Computed values

PBEsol predicts that SbGaO₂S (space group P4mm) has a frequency of the lowest Γ-point optical mode (negative values denote imaginary frequencies) of 71.94 cm⁻¹, a relative permittivity ε_r (electronic contribution, averaged over directions) of 8.041, a long-wavelength refractive index n_∞ averaged over polarisation directions of 2.836 and a double refraction (n_e − n_o) of -0.469.
PBEsol gives ZnCoHfSc (space group P4mm) a DOS near E_F (about ±0.2 eV) of 0.811 states/eV per atom, an average electron speed at the Fermi level of 3.076 10⁵ m/s, an electron spin polarization in an energy window around E_F of -9.08 % and a largest atomic spin magnetic moment of 0.320 μ_B.
r2SCAN+D3(BJ) gives C20H12N4S4 (space group C2/c) (at 3 GPa) a longest S bond length in the first coordination shell of 1.731 Å and a relative change in volume ΔV/V_0 of -13.35 %.
MACE-MPA-0 (machine-learned potential) gives IrRb₄S₄ (space group C2/m) (remark: not the ground state) an E_form of -0.77 eV atom⁻¹.
LDA gives Pt₈Hf (space group I4/mmm) a DOS near E_F (about ±0.2 eV) of 0.935 states/eV per atom.
MEAM (force field) predicts that Co₃V (space group P6₃/mmc) ((0001) biaxial strain, ε = +1.5%) has an elastic strain energy of 4.560 meV/atom and a mean in-plane stress σ_∥ (positive = tensile) of 4.231 GPa.
Experimentally, C10H6O6 (C2/c) has a volume of 10.47 Å³/atom (296 K, diffraction). PET-OMAD-S+D3(BJ) (machine-learned potential) gives C₁₀H₆O₆ (space group C2/c) a V/N of 9.8 Å3/atom.
r2SCAN predicts that Mg5Ag3 (space group Cmmm) has an E_form of -0.16 eV atom⁻¹.
MACE-MPA-0 (machine-learned potential) gives Ni₈RhMo₂ (space group C2/m) a frequency of the lowest Γ-point optical mode (negative values denote imaginary frequencies) of 122.3 cm⁻¹.
PBEsol predicts that Pb3CdSe4 (space group P4/mmm) has a C44 of 16.19 GPa, a Poisson's ratio from the Hill-averaged bulk and shear moduli of 0.281, a longitudinal sound velocity v_l (polycrystalline) of 3.382 km s⁻¹, a polycrystalline transverse sound velocity of 1.865 km s⁻¹ and a Debye temperature derived from elastic moduli of 206.1 K.
PET-OMAD-S (machine-learned potential) gives Al₂Ir₃Ta (space group P4/mmm) (remark: without LO-TO splitting) a highest Γ-point phonon frequency of 394 cm⁻¹.
PET-OMAD-S (machine-learned potential) predicts that Zn₄La₃Si₂ (space group P6̄2m) has a C44 of 52.96 GPa and a Poisson's ratio from the Hill-averaged bulk and shear moduli of 0.285.
rev-vdW-DF2 gives SnZrHf₂S₈ (space group P1̄) (C2/m configuration) a calculated band gap of 0.55 eV.
PBEsol gives Ni₃CoSe₂S₂ (space group Cmm2) a V/N of 16.7 Å3/atom.
r2SCAN+D3(BJ) gives C₄H₆N₂O₄ (space group P1̄) (at 3 GPa) (remark: doubtful) an electron effective mass m* of 3.85 m_e.
r2SCAN predicts that Ag₂EuSi₂ (space group I4/mmm) (+1.6% (110) biaxial strain, out-of-plane dimension fixed) has a magnetic moment per atom of 1.36 μ_B/atom.